DFT results

r2SCAN+rVV10 gives TlInCdGeSe₄ (I222, #23) a volume of 26.8 A^3/atom. HISS gives Co2Ni3Ru3Ge2Si6 (P1) (remark: doubtful: it includes the strain energy of another functional's geometry) a formation energy referenced to the R3 phases of CoNi₃GeSi₃ and CoRu₃GeSi₃ of 5.588 meV/atom. r2SCAN predicts that the (100) surface of Ta₅Mo intermetallic (C2/m, #12) (d_slab = 4.9 Å) has a surface energy σ of 2.78 J m-2. r2SCAN gives Cd₂Sn₂SeS₂Te (P4mm, #99) a density of electronic states g(E) within roughly 0.4 eV on either side of the Fermi level of 0.131 states/eV per atom and a formation energy referenced to the P4mm phases of Cd₂Sn₂Se₃Te and Cd₂Sn₂S₃Te of 8.447 meV/atom. rev-vdW-DF2 predicts that a two-dimensional (2D) nanosheet of 2H-tantalum disulphide (thickness of 4 layers) (remark: doubtful: the average over energy may be far from the value at the Fermi level itself, and can even change the other way) has a density of electronic states g(E) within roughly 0.2 eV on either side of the Fermi level of 0.791 states/eV per atom. PBEsol gives the (010) surface of MnFe2Co8Ni (Cmm2) (10.5 Å film) a density of electronic states g(E) within roughly 0.2 eV on either side of the Fermi level of 1.360 states/eV per atom, a spin polarization near the Fermi level of -36.34 % and a largest atomic spin magnetic moment of 2.927 μB. r2SCAN gives a Ti dopant on a Ni site (Ti(Ni)) in barium nickel oxide (Ba₃NiO₄) (R3̄c, #167) (site fraction 1/4) a net μ_spin per cell of 6 μB. r2SCAN predicts that cesium gallium phosphide (CsGaP) (Immm, #71) has a cell parameter a of 3.845 Å, a lattice parameter b of 9.643 Å and a unit-cell parameter c of 10.72 Å. HSE06 predicts that Fe substituting for Si (10-fold site) in Ta5Si3 (Fmmm) (1 in 12) has a substitution energy E_sub of 2.14 eV. LAK gives the (001) surface of wolframite-type magnesium wolframate (P2/c, #13) (d_slab = 4.9 Å) an EA of 3.19 eV. HISS gives Sc4GaN3 (P63/mmc) a density of electronic states g(E) within roughly 0.4 eV on either side of the Fermi level of 0.167 states/eV per atom. HSE06 gives gold silver antimonide (Au₄Ag₇Sb) (C2/m, #12) (remark: doubtful: it includes the strain energy of another functional's geometry) a formation energy per atom of -0.04 eV per atom. rMS-RPBEl gives the (112̄0) surface of rubidium potassium arsenide (Rb₂KAs) (P6₃/mmc, #194) (d_slab = 14.6 Å) an IP of 2.22 eV. r2SCAN predicts that the (010) surface of SnSiGe2 (Imm2) (13.6 Å film, hydrogen-capped) has a slab thickness between the outermost non-H nuclei of 11.03 Å and a minimum pair distance r_min (H atoms omitted) of 2.374 Å. HSE06 predicts that the (010) surface of TaPt₅ intermetallic (Cmmm, #65) (d_slab = 17.7 Å) (remark: doubtful: it includes the strain energy of another functional's geometry) has a surface energy σ of 1.64 J m-2. revPBE0 predicts that P substituting for Sn in Sn2TiO4 (P42/mbc) (1 in 8) (remark: doubtful: the cells may be in different spin or electronic states, so their differences needn't come from the stated change) has a calculated largest spacing between adjacent energy levels near the Fermi level of 1.573 eV, a net μ_spin per cell of 0.000 μB and a largest atomic spin magnetic moment of 0.000 μB. When Sn2TiO4 (P42/mbc) is measured, the optical gap is 1.5 eV (roughly, the onset of the photovoltage, at an unstated temperature, by surface photovoltage spectroscopy, on a powder).